Calculations on tetragonal CrSr2Ge2O8 (P4bm, tetragonal) with PBE+U yield a lattice constant a of 8.659 Å and a lattice constant c of 5.300 Å.
With PBEsol, we obtain for monoclinic Ni3Sb2PBr (C2, monoclinic) (+2.25% uniaxial strain along [100]) a lattice constant a of 11.32 Å, a lattice constant b of 7.756 Å, a lattice constant c of 7.901 Å, a density of 7.284 g/cm³, a mean distance to the nearest neighbour of 2.321 Å and a shortest distance from Br to its first shell of neighbours of 2.343 Å.
With PBE, we obtain for monoclinic Au3RbS2 (C2/m, monoclinic) a lattice constant a of 20.56 Å, a lattice constant b of 4.484 Å, a lattice constant c of 8.576 Å, a density of 6.840 g/cm³, a mean distance to the nearest neighbour of 2.524 Å and a β of the conventional cell of 114.6 °.
In experiments on Ag3Sb (Pmm2), a = 2.979, b = 4.813, c = 5.215 Å (diffraction, on the paper's own axes). In experiments on unstrained Ag3Sb (dyscrasite, Pmm2), the density is 9.74 g/cm³. With PBEsol, we obtain for orthorhombic Ag3Sb (Pmm2, orthorhombic) (+1% biaxial strain in the (001) plane) a lattice constant a of 3.184 Å, a lattice constant b of 4.730 Å, a lattice constant c of 5.040 Å, a density of 9.742 g/cm³, a mean distance to the nearest neighbour of 2.908 Å and a shortest distance from Sb to its first shell of neighbours of 2.944 Å.
Calculations on Si2GeSn (P3m1) with PBE yield a lattice constant a of 4.063 Å, a lattice constant c of 13.72 Å, a density of 4.191 g/cm³ and a mean distance to the nearest neighbour of 2.485 Å.
With PBE, we obtain for Bi2RuFeO6 (P4/mmm) (at 8 GPa) a lattice constant a of 3.856 Å, a lattice constant c of 7.865 Å, a density of 9.527 g/cm³, a mean distance to the nearest neighbour of 2.080 Å and a mean distance from the Fe site to its 6 nearest neighbours of 1.934 Å.
With PBEsol, we obtain for orthorhombic ZnGeO2 (Cmc2_1, orthorhombic) (remark: doubtful) a lattice constant a of 4.250 Å.
As measured, BeS (cubic, F-43m) at ambient pressure has a density of 2.36 g/cm³ (298 K). With PBE, we obtain for wurtzite BeS (at 5 GPa) a lattice constant a of 3.383 Å, a lattice constant c of 5.579 Å, a density of 2.467 g/cm³, a mean distance to the nearest neighbour of 2.076 Å, a shortest distance from S to its first shell of neighbours of 2.076 Å and a longest distance from S to its first shell of neighbours of 2.085 Å.
As measured, unstrained CoFe (wairauite, Pm-3m) has a density of 8.2 g/cm³. Calculations on CoFe (R-3m) (-1.5% uniaxial strain along [0001]) with PBEsol yield a lattice constant a of 2.503 Å, a lattice constant c of 11.90 Å, a density of 8.857 g/cm³, a mean distance to the nearest neighbour of 2.454 Å, a shortest distance from Co to its first shell of neighbours of 2.454 Å and a longest distance from Co to its first shell of neighbours of 2.503 Å.
With PBEsol, we obtain for rhombohedral MoW2N3 (R3, rhombohedral) a lattice constant a of 5.022 Å, a lattice constant c of 19.02 Å, a density of 12.12 g/cm³, a mean distance to the nearest neighbour of 1.981 Å, a shortest distance from W to its first shell of neighbours of 1.976 Å and a longest distance from W to its first shell of neighbours of 2.066 Å.
Calculations on orthorhombic VCu2LiO3 (Pnnm, orthorhombic) with PBE+U yield a lattice constant a of 9.521 Å, a lattice constant b of 9.696 Å and a lattice constant c of 3.635 Å.
Calculations on SnBi2Se2S (Imm2) with PBE yield a lattice constant a of 4.618 Å, a lattice constant b of 6.075 Å, a lattice constant c of 11.74 Å, a density of 7.325 g/cm³, a mean distance to the nearest neighbour of 2.989 Å and a shortest distance from Sn to its first shell of neighbours of 2.972 Å.
With PBE+U, we obtain for orthorhombic NiBiBaO4 (Pnma, orthorhombic) a lattice constant a of 7.302 Å, a lattice constant b of 5.911 Å and a lattice constant c of 11.30 Å.
In experiments on unstrained In3Ni2 (P-3m1), a = 4.387, c = 5.295 Å (diffraction). Calculations on trigonal In3Ni2 (P-3m1, trigonal) (+1% biaxial strain in the (11-20) plane) with PBEsol yield a lattice constant a of 4.367 Å, a lattice constant c of 5.330 Å, a density of 8.797 g/cm³, a mean distance to the nearest neighbour of 2.623 Å, a shortest distance from In to its first shell of neighbours of 2.614 Å and a longest distance from In to its first shell of neighbours of 3.166 Å.
Calculations on Mn3Co6Ga2Sn (P-3m1) with PBEsol yield a lattice constant a of 4.044 Å, a lattice constant c of 9.944 Å, a density of 9.157 g/cm³, a mean distance to the nearest neighbour of 2.428 Å, a shortest distance from Mn to its first shell of neighbours of 2.409 Å and a longest distance from Mn to its first shell of neighbours of 2.911 Å.
Calculations on trigonal Sn6CuAu5 (P-3m1, trigonal) (+0.8% biaxial strain in the (0001) plane) with r2SCAN yield a lattice constant a of 4.360 Å, a lattice constant c of 16.36 Å, a density of 10.86 g/cm³, a mean distance to the nearest neighbour of 2.766 Å, a shortest distance from Au to its first shell of neighbours of 2.572 Å and a longest distance from Au to its first shell of neighbours of 2.890 Å.